Simulation summary

Calculations on tetragonal CdMn2Rh3 (space group P4/mmm, #123) with PET-OMat-S (machine-learned potential) yield a volume per atom of 14.9 Å³ per atom.

With LDA, we obtain for Ni2CuSn (space group Fm-3m) (-2% biaxial strain in the (111) plane) a volume per atom of 12.2 Å³ per atom. Experimentally, unstrained Ni2CuSn (Fm-3m) has a volume of 13.05 Å³/atom (diffraction).

Calculations on orthorhombic RhPd3 (space group Pmmn, #59) (constrained to the RhNi3 lattice) with HSEsol yield a calculated Eg of 0.00 eV.

Calculations on rock-salt GaAs with r2SCAN+SOC yield a volume per atom of 18.9 Å³ per atom. Experimentally, GaAs (F-43m) has a volume of 22.59 Å³/atom (diffraction).

With HSE06, we obtain for RbNa2TcO4 (space group I-4) a D_calc of 3.550 g/cc, an average nearest-neighbor distance of 2.062 Å, an a-axis lattice constant of 5.614 Å, a lattice parameter c of 8.709 Å and a Tc-site bond length averaged over the 4 nearest neighbours of 1.796 Å.

With PBEsol, we obtain for monoclinic Ca2NbN3 (space group C2/c, #15) (remark: doubtful) a hole conductivity effective mass (directional harmonic mean) of 1.976 m0.

Calculations on monoclinic Lu2Br5 (space group P21/m, #11) (+1.5% uniaxial strain parallel to [010]) with r2SCAN+D3(BJ) yield a volume per atom of 28.3 Å³ per atom.

With PBEsol, we obtain for trigonal Cr2BiTe6 (space group P-31m, #162) a D_calc of 7.270 g/cc, an average nearest-neighbor distance of 2.728 Å, an a-axis lattice constant of 7.098 Å, a lattice parameter c of 5.646 Å and a Bi-site bond length averaged over the 6 nearest neighbours of 3.051 Å.